Simulation summary

Y3SbTe2 (Immm) by DFT (LDA) => near-Fermi-level density of states (DOS, window half-width ≈ 0.2 eV) 0.455 states/eV per atom
In3As2Sb (Cmc21) by DFT-PBEsol (remark: without LO-TO splitting) => highest phonon wavenumber at q = 0 (without LO–TO splitting) 214 1/cm
Mo2GeSi3 (P4/nmm) by DFT-PBEsol => B0 210 GPa
Ge4S2Se5Te (P3m1) by DFT (LDA) (remark: doubtful: it includes the strain energy of another functional's geometry) => formation energy -0.2 eV atom⁻¹
CoNiCuSn2 (P3m1) by DFT (LDA) => formation energy -0.1 eV atom⁻¹
BeCdGeS3O (P1) by r²SCAN+D3(BJ) (remark: doubtful: it includes the strain energy of another functional's geometry) => formation energy -1.1 eV atom⁻¹
CdI2-type SiS2 (P-3m1), +1% uniaxial strain along [11-20] by HSE06+D3 => V/N 18 Å³/atom; vs experimental value: unstrained SiS2 (I-42d): volume = 21.34 Å³/atom (diffraction)
Na3ScP2O8 (C2/m) by r²SCAN+D3(BJ)-ATM (remark: doubtful: it includes the strain energy of another functional's geometry) => formation energy -2.8 eV atom⁻¹
GeSiO4 (P2221) by DFT-HSE06 => V/N 16 Å³/atom
RbScGeCl6 (P312) by BLYP => B0 13 GPa
TlSe-type InGaTe2 (I4/mcm), -1% biaxial strain in the (110) plane by DFT-r2SCAN => ΔE vs. the undeformed cell 1.148 meV atom⁻¹, mean in-plane stress (negative in compression) -0.609 GPa
CsKLi2ZrTe4 (P2) by WC => theoretical bandgap energy 1.6 eV
Hg3Ag (Cmmm) by DFT-r2SCAN => V/N 22 Å³/atom
CaZrSb (P4/nmm) by rev-vdW-DF2 (remark: doubtful: it includes the strain energy of another functional's geometry) => formation energy -0.8 eV atom⁻¹
YNiSi2 (Amm2) by DFT-PBEsol => near-Fermi-level density of states (DOS, window half-width ≈ 0.2 eV) 0.518 states/eV per atom, average electron speed at the Fermi level 3.529 10⁵ m/s
Mo2GaC (R3m) by r²SCAN+SOC => near-Fermi-level density of states (DOS, window half-width ≈ 0.2 eV) 0.485 states/eV per atom, average electron speed at the Fermi level 4.745 10⁵ m/s
MoSe3 (P21/c) by DFT-PBEsol => average distance from the Se site to its first coordination shell 2.456 angstrom
Pb2ZnSn3S6 (C2/m) by HSEsol => V/N 23 Å³/atom
Nb3Mo5 (P-4m2) by HISS => theoretical bandgap energy 0.0 eV
SrInGeH (P3m1) by DFT-HSE06 => formation energy -0.4 eV atom⁻¹
MnCo2AuN (P4/mmm) by DFT (LDA) => V/N 11 Å³/atom
Ta6GeSi2 (P-62m) by TM => V/N 16 Å³/atom
MgCdSnS3 (P3m1) by r²SCAN+D3(BJ) => V/N 21 Å³/atom
Ga3AlAs4 (Pm) by DFT-HSE06 => theoretical bandgap energy 1.5 eV; vs experimental value: Ga0.75Al0.25As (alloy, F-43m): band gap = 1.81 eV (film, 300 K, direct, reflectivity)
AuInSe2 (R-3m) by rSCAN => theoretical bandgap energy 0.3 eV
LaNiSb (P63/mmc) by PET-OMat-S (machine-learned potential) => V/N 24 Å³/atom
ZnTe (R3m) by DFT-r2SCAN => lowest ω_opt(Γ) (< 0 if imaginary) 39.88 1/cm, average electronic part of the relative permittivity 7.714, directionally averaged long-wavelength refractive index 2.777; vs experimental value: ZnTe (zincblende, F-43m): electronic permittivity = 7.3, refractive index = 2.7 (300 K)
Ti2RuAl (Immm) by MS0 => near-Fermi-level density of states (DOS, window half-width ≈ 0.2 eV) 0.853 states/eV per atom, average electron speed at the Fermi level 2.971 10⁵ m/s
K2ThCu2S4 (C2/m), at 1.5 GPa by HISS => theoretical minimum direct band gap 2.310 eV; vs experimental value: K2ThCu2S4 (C2/m) at ambient pressure: band gap = 2.17 eV (optical measurement)
Ba2Al3NiGe4 (C222) by PET-OMat-S (machine-learned potential) (remark: doubtful: the cell and its end members may not have kept one structure) => energy relative to the composition-weighted average of BaAl2Ge2 and BaNi2Ge2 in their I4/mmm forms 6.867 meV atom⁻¹
In2Se (R-3m) by DFT-r2SCAN => theoretical bandgap energy 0.0 eV
SrMgS2 (P4/mmm) by PBEsol+SOC => lowest ω_opt(Γ) (< 0 if imaginary) -80.00 1/cm